At the LDA level, At₂BaH₂MgO₂ [Cm] shows a cell volume per atom of 22.2 A^3/atom.
At the GGA-PBEsol level, Li2RaSiSe4 [I-42m] shows a cell volume per atom of 25.4 A^3/atom.
According to r²SCAN, Al₆As₂P₃Sb [Cm] has a cell volume per atom of 22.6 A^3/atom.
At the r2SCAN+D3(BJ) level, AsSeCl [P3m1] (at 1 GPa) shows a cell volume per atom of 23.2 A^3/atom.
At the LDA level, Al₃Mo₂ [P4/m] shows a cell volume per atom of 14.6 A^3/atom.
At the Stillinger-Weber (force field) level, S₃SeTeZn₅ [R3m] (biaxially strained by +3% in the (101̄0) plane) shows a cell volume per atom of 23.1 A^3/atom.
At the HSE level, H₆LiNa₂Rh [P3̄m1] (biaxially strained by +1.6% in the (0001) plane) shows a cell volume per atom of 12.0 A^3/atom.
According to GGA-PBEsol, Ag₂Au₃ [C2/m] (biaxially strained by -1.2% in the (001) plane) has a cell volume per atom of 16.7 A^3/atom.
At the rVV10 level, PdNO2Cl6 [Cmmm] (at 1.5 GPa) shows a cell volume per atom of 20.5 A^3/atom.
At the OFR2 level, Ni2In [Fd-3m] shows a cell volume per atom of 13.4 A^3/atom. As measured, Ni2In (P63/mmc) has a volume of 12.97 Å³/atom (diffraction).
According to PET-OMAD-S (machine-learned potential), CMo₂Si [P6₃/mmc] has a cell volume per atom of 12.5 A^3/atom.
At the PET-OMAD-S+D3(BJ) (machine-learned potential) level, BeHgS₃Zn [P3m1] shows a cell volume per atom of 18.6 A^3/atom.
At the GGA-PBEsol level, RuGa2 [Fddd] (+0.75% biaxial strain in the (001) plane) shows a cell volume per atom of 14.0 A^3/atom.
According to PET-MAD-S 1.6 (machine-learned potential), Cs₂Mg₂PSb [P4mm] has a cell volume per atom of 32.4 A^3/atom.
According to r²SCAN, Ga₃GdO₆ [R3] (+1.2% uniaxial deformation along [0001]) has a cell volume per atom of 10.8 A^3/atom.
According to PBEsol+D3, RbKGaF5 [Pmmm] has a cell volume per atom of 17.8 A^3/atom.